Simulation summary

Within DFT-r2SCAN, PtBi2 [P31m] (-3% biaxial strain in the (0001) plane) (remark: doubtful) is found to have a N(E) within ~0.2 eV of EF of 0.286 states/eV per atom and a ΔE vs. the undeformed cell of 16.20 meV per atom.

PtSnTe4 [P2/m, monoclinic] was studied in rev-vdW-DF2, where its formation enthalpy equals -0.26 eV atom⁻¹.

Cu2Ni6PdSn3 [P-3m1, trigonal] (biaxially strained by -3% in the (0001) plane) was studied in DFT-PBEsol, where its average volume per atom equals 12.6 Å3/atom.

Within DFT-r2SCAN, LaSbSc2O6 [R32] (at 8 GPa) is found to have an average volume per atom of 12.5 Å3/atom.

Ga4S2SeTe [Amm2, orthorhombic] was studied in DFT-PBEsol, where its average volume per atom equals 22.2 Å3/atom.

AlGa7P6Sb2 [Pm, monoclinic] was studied in WC (remark: doubtful: it includes the strain energy of another functional's geometry), where its formation enthalpy equals -0.27 eV atom⁻¹.

Co3Mn2Pd [P3m1, trigonal] was studied in DFT-PBEsol, where its calculated density equals 9.723 g cm⁻³, its avg. NN distance rNN equals 2.430 Å, its cell parameter a equals 2.518 Å, its c-axis lattice parameter equals 12.23 Å and its average of the 12 shortest interatomic distances from the Mn site equals 2.474 Å.

Within DFT-PBE, MgCdZnO3 [Cm] (+1.5% biaxial strain in the (001) plane) is found to have a ΔE vs. the undeformed cell of 2.399 meV per atom and a mean biaxial stress (tension positive) of 1.969 GPa.

Within DFT-PBEsol, Al3GaO6 [R3] is found to have a static dielectric constant ε0 of 11.3.

Within DFT-PBEsol, MgS2 [C2/m, monoclinic] is found to have an average of the 8 shortest interatomic distances from the Mg site of 2.915 Å.

S2Se3Te3W4 [P3m1, trigonal] was studied in PET-OMat-S (machine-learned potential) (remark: doubtful: it includes the strain energy of another functional's geometry), where its formation enthalpy equals -0.39 eV atom⁻¹.

A-type scandium(III) oxide was studied in DFT-r2SCAN (remark: without LO-TO splitting), where its highest optical phonon frequency at Γ equals 561 cm-1. When Sc2O3 (Ia-3) is measured, the highest zone-centre phonon is 669 cm⁻¹ (powder, Raman).

Mo3S3Se5W [P3m1, trigonal] (biaxially strained by +1.6% in the (0001) plane) was studied in PBE+D3(BJ), where its cell parameter a equals 3.280 Å, its c-axis lattice parameter equals 24.87 Å, its calculated density equals 6.899 g cm⁻³, its avg. NN distance rNN equals 2.478 Å, its shortest center-to-vertex distance in the S coordination polyhedron equals 2.421 Å and its maximum first-shell bond length around sulfur equals 2.427 Å.

CoFe2Ni [Pmmm, orthorhombic] (biaxially strained by +2% in the (001) plane) was studied in DFT (LDA), where its cell parameter a equals 2.462 Å, its b equals 3.503 Å, its c-axis lattice parameter equals 4.792 Å, its calculated density equals 9.213 g cm⁻³, its avg. NN distance rNN equals 2.372 Å and its shortest center-to-vertex distance in the Fe coordination polyhedron equals 2.349 Å.

Within DFT (LDA), Bi2GeSTe3 [R3m, rhombohedral] is found to have a lowest zone-center optical phonon frequency (negative if imaginary) of 38.30 cm-1.

Within DFT-PBE, CoNi3Si8 [C2/m, monoclinic] ([010] axis strained uniaxially by -1%) is found to have an average volume per atom of 13.3 Å3/atom.